When In0.5Ga0.5N (alloy, wurtzite, P63mc) is measured, the band gap is 1.75 eV (film, 295 K, optical absorption). Within PBE0, InGaN₂ (space group P-4m2) is found to have a calculated energy band gap of 1.99 eV.
A sheet of BiAs2SbSe3Te3 was studied in DFT (PBEsol) (remark: doubtful), where its conduction band minimum below the vacuum level equals 4.69 eV.
Within DFT (LDA), Cu₃Ni (space group Pm-3m) is found to have a density of states N(E) averaged over approximately E_F ± 0.2 eV of 0.554 states/eV per atom and an avg. Fermi velocity v_F of 4.629 10⁵ m/s.
Hf₃Nb₂O₁₀ (space group I4/mmm) was studied in MACE-MPA-0 (machine-learned potential), where its B_0 equals 270 GPa.
Li₂BaTa₂O₇ (space group I4/mmm) (uniaxial strain ∥ [110]: -1.5%) was studied in DFT (r2SCAN), where its cell parameter a equals 3.972 Å, its cell parameter along the c axis equals 18.27 Å, its crystal density equals 7.205 g/cc, its ⟨d_NN⟩ equals 2.042 Å, its shortest Ta–X distance (X in the first shell) equals 1.866 Å and its maximum first-shell bond length around tantalum equals 2.174 Å.
Within DFT (PBE), marcasite-type FeSe₂ (space group Pnnm) is found to have a Hill shear modulus of 92.51 GPa and an E_VRH of 220.9 GPa.
Within PET-OMat-S (machine-learned potential), Zr₂Ti₂Ge₃Si₅ (space group C2) is found to have a lowest zone-center optical phonon frequency (negative if imaginary) of 108.6 cm-1.
Ni4InGaSn2 (space group Pmmm) (on the lattice of Ni4InGaAl2) was studied in DFT (PBEsol), where its ⟨d_NN⟩ equals 2.476 Å and its average distance from the Sn site to its 8 nearest neighbors equals 2.598 Å.
Within DFT (PBEsol), CsCl-type LiHg (uniaxial strain ∥ [110]: -0.75%) is found to have a crystal density of 9.837 g/cc, a ⟨d_NN⟩ of 2.832 Å, a shortest Li–X distance (X in the first shell) of 2.832 Å, a maximum first-shell bond length around lithium of 2.836 Å and an average Poisson strain of 0.321 %.
Within DFT (LDA), Co3Cu (space group P4/mmm) is found to have a magnetic moment of 1.17 μB per atom.
Experiment gives unstrained FeCo2Si (L2_1 Heusler, Fm-3m) a saturation moment per atom of 1.5 μB. L21 FeCo₂Si (under biaxial strain of -1% in the (001) plane) was studied in DFT (PBE), where its magnetic moment equals 1.35 μB per atom.
When unstrained CaSiO3 (wollastonite, P-1) is measured, the longitudinal speed of sound is 7.48 km/s, the transverse speed of sound is 4.26 km/s and the Debye temperature is 594 K (from elastic constants). CaSiO₃ (space group Pm-3m) (fixed PbSiO₃ cell) was studied in DFT (PBE), where its Voigt-Reuss-Hill Poisson ratio ν_VRH equals 0.186, its isotropic aggregate V_P equals 8.414 km s⁻¹, its v_t (polycrystal) equals 5.227 km s⁻¹ and its Debye temperature from elastic constants equals 782.8 K.
Within PBE+D3(BJ), WVSe₄ (space group P-3m1) (fixed WMoSe₄ cell) is found to have a ⟨d_NN⟩ of 2.508 Å and an average distance from the V site to its 6 nearest neighbors of 2.480 Å.
Within DFT (PBE), TaNbCo₆ (space group P4/mmm) (strained +5.4% in shear between [110] and [001]) is found to have a ⟨d_NN⟩ of 2.518 Å, a shortest Co–X distance (X in the first shell) of 2.516 Å and a maximum first-shell bond length around cobalt of 2.618 Å.
As measured, ZrC (Fm-3m) has a volume of 12.98 Å³/atom (298 K, diffraction). cubic ZrC was studied in DFT (r2SCAN), where its average volume per atom equals 13.1 Å³ per atom.
Within AM05, Mn₂PtPd₅ (space group P4/mmm) is found to have an average volume per atom of 14.2 Å³ per atom.